Sr3H2(BH4)2F2 (space group P21/c)
functional: PBEsol ΔSCF, scaled to measurement
energy of the first 4f→5d absorption band of Ce³⁺: 3.02 eV
Eem(Ce³⁺, 5d → 4f): 2.52 eV